Band gap: theory against experiment

ZrOsP (P-62m): experiment: 0 eV (a metal, no gap) | calculated: DFT-r2SCAN 0.00 eV; DFT-PBEsol 0.00 eV; r2SCAN+rVV10 0.00 eV
hexagonal Mn5Ge3 (P63/mcm): experiment: 0 eV (metallic, no gap) | calculated: TM 0.00 eV; DFT-PBEsol 0.00 eV; revTPSS 0.00 eV; DFT-r2SCAN 0.00 eV; DFT (LDA) 0.00 eV
Ce2O2Te (I4/mmm): experiment: 2.1 eV (powder, diffuse reflectance) | calculated: DFT-HSE06 2.46 eV; DFT-r2SCAN 0.28 eV; WC 0.00 eV; DFT-PBEsol 0.00 eV; DFT-PBE 0.00 eV
LiF (Fm-3m): experiment: 14.0 eV (rock-salt, approximate); 13.6 eV (direct); 13.7 eV (rock salt, mostly low-temperature values) | calculated: r2SCAN+rVV10 10.43 eV; dielectric-dependent hybrid r2SCAN 16.02 eV; DFT-HSE06 11.83 eV
half-Heusler TmNiSb: experiment: 0.26 eV (polycrystal, 97% dense, Arrhenius fit of the intrinsic resistivity above 750 K) | calculated: DFT-PBE 0.00 eV; HISS 0.00 eV; DFT-HSE06 0.00 eV; DFT-r2SCAN 0.00 eV; DFT-PBEsol 0.00 eV
rutile PbO2: experiment: 1.7 eV (optical gap, β) | calculated: PBE0 0.85 eV; DFT-PBE 0.00 eV; DFT (LDA) 0.00 eV; DFT-PBEsol 0.00 eV; DFT-HSE06 0.27 eV
Cs2HgSe2 (Pbam): experiment: 3.0 eV (optical gap, at an unstated temperature, by diffuse reflectance, on a powder); 2.9 eV (powder, diffuse reflectance) | calculated: PBE0 3.46 eV; DFT (LDA) 1.89 eV; DFT-HSE06 2.85 eV; DFT-r2SCAN 2.27 eV; DFT-PBEsol 1.88 eV
hcp Hf (P63/mmc): experiment: 0 eV (hcp, a metal, no gap) | calculated: DFT-r2SCAN 0.00 eV; DFT-PBE 0.00 eV; revTPSS 0.00 eV; DFT (LDA) 0.00 eV; DFT-PBEsol 0.00 eV